First-principles data

rhombohedral AlLaO3 (#167), +4.5% shear strain between [0001] and [11-20] by HSE06 => calculated band gap 4.8 eV; vs observed: unstrained AlLaO3 (R-3c): band gap = 5.6 eV (single crystal, optical measurement)
WAg2Co (Cmcm) by r²SCAN => calculated band gap 0.0 eV